scheelite-type CaMoO4 (I41/a) / a hybrid's calculation of manganese's light (HSE06 ΔSCF on r2SCAN+U's structure, scaled to measurement) / Eem(Mn²⁺): 2.272 eV
cubic BaSrCaSeO₆ (F4̄3m) / a hybrid's calculation of manganese's light (HSE06 ΔSCF on r2SCAN+U's structure, scaled to measurement) / Eem(Mn²⁺): 2.302 eV
Mg3ZnS4 (P-43m) / a hybrid's calculation of manganese's light (HSE06 ΔSCF on r2SCAN+U's structure, scaled to measurement) / Eem(Mn²⁺): 2.172 eV
ilmenite-type MgGeO₃ / a hybrid's calculation of manganese's light (HSE06 ΔSCF on r2SCAN+U's structure, scaled to measurement) / Eem(Mn²⁺): 1.824 eV